orthorhombic Li<sub>2</sub>ZnCoF<sub>7</sub> [Imma] was studied in PBE+U, where its largest local spin magnetic moment μ<sub>spin</sub> equals 3.240 Bohr magnetons.
Within DFT (PBEsol), brownmillerite Sr<sub>2</sub>Fe<sub>2</sub>O<sub>5</sub> [Ima2] (ferromagnetic (100) planes stacked antiferromagnetically) is found to have a largest local spin magnetic moment μ<sub>spin</sub> of 3.598 Bohr magnetons and a ΔE relative to the FM-initialized calculation of -104.7 meV per Fe atom. When Sr2Fe2O5 (Pnma) is measured, the ordered moment is 4.5 μB (for Fe, 77 K).
Within DFT (r2SCAN), LiNiZr2F11 [C2/m] is found to have a largest local spin magnetic moment μ<sub>spin</sub> of 1.790 Bohr magnetons.
Within DFT-LDA, an isolated sheet of V<sub>3</sub>GeSe<sub>8</sub> (under an in-plane biaxial strain of +2.4%) is found to have a largest local spin magnetic moment μ<sub>spin</sub> of 0.003 Bohr magnetons.
orthorhombic LiV<sub>2</sub>O<sub>5</sub> [Pmmn] was studied in PBE+D3(BJ), where its largest local spin magnetic moment μ<sub>spin</sub> equals 0.353 Bohr magnetons.
trirutile-type NiTa<sub>2</sub>O<sub>6</sub> (magnetic ordering: ferromagnetic) was studied in LDA (VWN), where its largest local spin magnetic moment μ<sub>spin</sub> equals 1.518 Bohr magnetons. Experimentally, NiTa2O6 (tri-rutile, P42/mnm) has an ordered moment of 1.93 μB (for Ni, 2 K, neutron powder diffraction).
Within hybrid DFT (HSE06), Sr2FeTaO6 [P4/mmm] is found to have a largest local spin magnetic moment μ<sub>spin</sub> of 4.252 Bohr magnetons.
Within PBE+U, rhombohedral CdMnTi<sub>2</sub>O<sub>6</sub> [R3] (+3.6% [11-20]/[0001] shear strain) is found to have a largest local spin magnetic moment μ<sub>spin</sub> of 4.617 Bohr magnetons.
tetragonal Ba<sub>2</sub>FeMoSe<sub>6</sub> [I4/m] was studied in hybrid DFT (HSE06) (remark: doubtful), where its largest local spin magnetic moment μ<sub>spin</sub> equals 3.405 Bohr magnetons.
Within DFT (r2SCAN), Na2Li4V2O7 [C2] is found to have a largest local spin magnetic moment μ<sub>spin</sub> of 0.970 Bohr magnetons.
9R-BaMnO3 [R-3m] was studied in DFT (PBE) (remark: not the ground state), where its largest local spin magnetic moment μ<sub>spin</sub> equals 2.769 Bohr magnetons. Experiment gives BaMnO3 (hexagonal, P63/mmc) an ordered moment of 3 μB (for Mn, 1.8 K).
monoclinic LiFeS<sub>2</sub>O<sub>8</sub> [C2/m] (P = 4 GPa) was studied in DFT (PBE), where its largest local spin magnetic moment μ<sub>spin</sub> equals 3.954 Bohr magnetons. Measurements on LiFeS2O8 (P21/c) at ambient pressure find an ordered moment of 4.33 μB (for Fe, 1.85 K, neutron powder diffraction).